| crystal | symmetry | system | functional | remark | calculated energy gap [eV] | measured |
|---|---|---|---|---|---|---|
| MnGe | P213 | - | DFT-HSE06 | - | 0.00 | band gap = 0 eV (a metal, no gap) |
| scandium digermanide(001) | Cmcm, No. 63 | 7.6 Å thin film | HISS | - | 0.00 | bulk ScGe2 (Cmcm): band gap = 0 eV (a metal, no gap) |
| MnFe4PtNi2 | Cm | (010) surface, 4.1 Å film | DFT (LDA) | - | 0.00 | - |
| VSnO4 | I41md | - | r2SCAN+D3(BJ)-ATM | - | 0.54 | - |
| thallium chloride(001) | Fm-3m, No. 225 | 15.8 Å thin film | DFT-HSE06 | - | 3.50 | bulk TlCl (cubic, Pm-3m): band gap = 3.2 eV |
| Ti2Ta | P6/mmm | - | rev-vdW-DF2 | - | 0.00 | - |
| ThCrS3 | Pnma | (100) surface, 3.5 Å film | DFT-PBEsol | not the ground state | 0.87 | - |
| Sr₂AuSb(110) | Fm-3m, No. 225 | 8.2 Å thin film | DFT-HSE06 | - | 0.33 | - |
| Pd₂SnP(100) | Pnma, No. 62 | 13.8 Å thin film | DFT-HSE06 | - | 0.00 | - |
| TiMo₂S₃Se₃ | Cm, No. 8 | - | HSEsol+SOC | - | 0.59 | - |
| ordered CaPb₂Te₁.₅Se₁.₅ | Pmmm, No. 47 | - | DFT-HSE06 | - | 1.33 | - |
| orthorhombic barium vanadium sulfide(010) | - | 22.8 Å thin film | DFT-PBEsol | - | 0.00 | - |
| La₃Cu₂Zn₇(100) | C2/m, No. 12 | 4.4 Å thin film | HSE12s | - | 0.00 | - |
| BaY₃Ru(001) | Pmma, No. 51 | 6.6 Å thin film | DFT-r2SCAN | - | 0.00 | - |
| Ba₄TeSeH₄ | Cmmm, No. 65 | - | DFT-r2SCAN | - | 2.24 | - |
| Sb3Te2Se2 | C2/m | (001) surface, 14.3 Å film | DFT-HSE06 | - | 0.00 | - |
| RhPt3 | R-3m | - | DFT-HSE06 | - | 0.00 | - |
| BaSr₅N₃H₃ | P31m, No. 157 | - | RS-DDH | - | 3.03 | - |
| rubidium hydrosulfide(11-20) | R3m, No. 160 | 12.9 Å thin film | HSE12s | - | 3.91 | - |
| Ni₆In₂C | Fm-3m, No. 225 | - | HISS | - | 0.00 | - |
| ScMo₅(100) | Cmmm, No. 65 | 11.1 Å thin film | DFT-HSE06 | - | 0.00 | - |
| CdSbO₂Cl(010) | P2₁/m, No. 11 | 6.0 Å thin film | HISS+SOC | - | 4.14 | - |
| Mn₂Ga₅ | - | (100) surface slab, thickness ≈ 9 Å | DFT-HSE06 | - | 0.00 | - |
| Ca2ZnGa6 | C2/m | (110) surface, 5.0 Å film | HISS | - | 0.00 | - |